Calculated properties

1. Tl4Nb2S11 in P-1: vdW-DF3-opt2 computed electronic band gap 1.1 eV
2. orthorhombic palladium disulfide, geometry optimized with r2SCAN: B3LYP (remark: it relaxed far from the starting structure) computed minimum direct band gap 2.38 eV
3. A15 V3Si in Pm-3n: DFT (r2SCAN) volume 13 A^3/atom; vs experiment: volume 13.15 Å³/atom (diffraction)
4. stibnite-type bismuth(III) sulfide: OFR2 B_0 33 GPa; vs experiment: bulk modulus 36.6 GPa (pressure-volume equation of state)
5. elpasolite cesium sodium iron chloride: BEEF-vdW volume 30 A^3/atom; vs experiment: volume 27.64 Å³/atom (300 K, diffraction)
6. cubic indium(III) phosphide in #216: DFT (PBE) (remark: of the electrons alone, at long wavelengths) optical refractive index 3.44, birefringence 0.000; vs experiment: refractive index 3.1 (approximate)
7. Cd₄As₂I₃ in #205: vdW-DF2 E_form -0.4 eV/atom
8. C40 chromium disilicide in #180: hybrid DFT (HSE06) length of lattice vector a 4.350 angstrom, unit cell dimension c 6.280 angstrom; vs experiment: a = 4.42 Å (γ hP9)
9. ZrB₁₂ (zirconium dodecaboride) in #225: DFT (LDA) volume 8 A^3/atom; vs experiment: volume 7.81 Å³/atom (140 K, diffraction)
10. rhombohedral silver tantalate in #161: r2SCAN0 computed minimum direct band gap 4.66 eV
11. cubic spinel cadmium chromite: rVV10 E_form -1.9 eV/atom
12. KAl3(SO4)2(OH)6 in R-3m: HSE06+D3 length of lattice vector a 6.950 angstrom, unit cell dimension c 17.019 angstrom; vs experiment: a = 7.02, c = 17.223 Å (diffraction)
13. LaCuOSe (lanthanum copper oxyselenide) in #129: DFT (PBEsol) volume 17 A^3/atom; vs experiment: volume 18.19 Å³/atom (diffraction)
14. AlTi₄N₃ MAX phase: optB88-vdW volume 11 A^3/atom; vs experiment: volume 11.33 Å³/atom (diffraction)
15. Hg3AsS4Cl in P63mc: r2SCAN, corrected for spin-orbit coupling computed minimum direct band gap 2.11 eV
16. monoclinic gallium sesquisulfide: HSEsol highest Γ-point phonon frequency including LO-TO splitting 443 1/cm; vs experiment: Ga2S3 (γ, F-43m): zone-centre LO phonon 10.8 THz, or 360 cm⁻¹ (298 K, infrared reflectivity)
17. rock-salt europium(II) sulfide: r2SCAN+rVV10 rigidity modulus μ of the isotropic aggregate 42.7 GPa, polycrystalline Young's modulus E 103 GPa, Poisson's ratio (polycrystalline average) 0.201, elastic constant C11 152 GPa, elastic constant C12 9.7 GPa, elastic constant C13 9.7 GPa; vs experiment: C11 130 GPa (ultrasonic velocity), C12 11 GPa (cubic, 77 K)
18. sillenite-type bismuth silicon oxide: HSE06, corrected for spin-orbit coupling computed electronic band gap 3.3 eV; vs experiment: band gap 3.16 eV (powder, diffuse reflectance UV-vis absorption edge)
19. Ta in Im-3m: r2SCAN+D4 B_0 205 GPa; vs experiment: bulk modulus 205.7 GPa (isothermal, piston-cylinder compression)
20. C54 TiSi2 in Fddd: HSEsol volume 14 A^3/atom; vs experiment: volume 14.14 Å³/atom (diffraction)
21. ThOS in P4/nmm: hybrid DFT (HSE06) E_form -3.2 eV/atom
22. PbAlO(BO3) in Pnma: optB88-vdW volume 12 A^3/atom; vs experiment: volume 11.33 Å³/atom (diffraction)
23. LiCuVO4 in Imma: PBE+U volume 11 A^3/atom; vs experiment: volume 10.29 Å³/atom (diffraction)
24. B6P in R-3m: DFT (PBE) length of lattice vector a 5.994 angstrom; vs experiment: a = 5.984, c = 11.85 Å (rhombohedral, hexagonal axes)
25. intermetallic VCo₃ in #194: vdW-DF2 magnetization M 0.0 μB per atom
26. orthorhombic NGO: DFT (PBEsol) highest Γ-point phonon frequency including LO-TO splitting 668 1/cm
27. argyrodite-type Ag₇AsS₆: vdW-DF-cx E_form -0.1 eV/atom; vs experiment: formation enthalpy -201 kJ/mol (by electromotive force measurements)
28. lithium magnesium vanadium oxide (LiMgVO₄) in #63: BLYP ε_∞ 3.51
29. monoclinic NaSbS2 in C2/c: r2SCAN0 computed minimum direct band gap 2.45 eV; vs experiment: NaSbS2 (alloy, Fm-3m): smallest direct gap 2.0 eV (film, optical absorption)
30. HgSO₄ (mercuric sulfate) in #31: DFT (PBEsol) volume 13 A^3/atom; vs experiment: volume 12.59 Å³/atom (diffraction)
31. Ca₂N (dicalcium nitride) in #166: r2SCANh, Reuss's bound, as under hydrostatic pressure B_0 34 GPa; vs experiment: bulk modulus 45 GPa (synchrotron powder XRD in a diamond-anvil cell at room temperature)
32. barium neodymium titanium oxide (BaNd₂Ti₃O₁₀) in #11: HSEsol (remark: it relaxed far from the starting structure; of the electrons alone, at long wavelengths) optical refractive index 2.13, birefringence 0.0542